DFT results

Compound; Symmetry; System; Theory; Remark; Result; measured
cubic Na6NI3; No. 225; -; GGA-PBEsol; -; hole effective mass (harmonic mean over directions) 3.661 m0; -
trigonal CrMoN2; No. 156; -; MACE-MPA-0 (machine-learned potential); -; wavenumber of the lowest-lying optical phonon at the Brillouin zone centre (negative if imaginary) 114.6 cm-1; -
hexagonal cesium magnesium trichloride; No. 194; +1% equibiaxial strain in (0001); r²SCAN; -; theoretical direct band gap 5.841 eV; unstrained CsMgCl3 (P63/mmc): band gap 8.5 eV
CaZnBr4; P2/m; -; rev-vdW-DF2; -; mean atomic volume 29 A^3/atom; -
tetragonal germanium(IV) sulfide (GeS2); No. 122; cell parameters taken from SiS2; HSE06@PBE; -; theoretical direct band gap 3.275 eV; -
trigonal CaCd2P2; No. 164; -; GGA-PBE; -; hole effective mass (harmonic mean over directions) 0.173 m0; -
cubic thorium monosulfide (ThS); No. 225; -; r²SCAN; -; mean atomic volume 23 A^3/atom; volume 22.80 Å³/atom (diffraction)
tetragonal BFN (Ba2FeNbO6); No. 123; -; r²SCAN; "not the ground state; doubtful: it includes the strain energy of another functional's geometry"; enthalpy of formation -2.8 eV atom⁻¹; -
TaVO5; I4mm; -; RPBE; doubtful: it includes the strain energy of another functional's geometry; enthalpy of formation -2.3 eV atom⁻¹; -
MgZnSe2; P3m1; P3m1 order with 12% unlike pairs; MACE-MPA-0+D3(BJ) (machine-learned potential); -; energy relative to the P3m1 ordering with 25% unlike pairs -3.150 meV atom⁻¹; -
monoclinic aluminium niobate; -; +1% uniaxial strain parallel to [001]; CHGNet 0.3.0 (machine-learned potential); -; mean atomic volume 12 A^3/atom; -
LaYAlGaO6; R3; -; SevenNet-0+D3(BJ) (machine-learned potential); -; "modulus of rigidity (Hill average) 66.70 GPa; Hill Young's modulus E_H 176.2 GPa; stiffness matrix element C11 303.8 GPa; stiffness matrix element C12 140.0 GPa; stiffness matrix element C13 87.51 GPa; stiffness matrix element C33 254.2 GPa"; -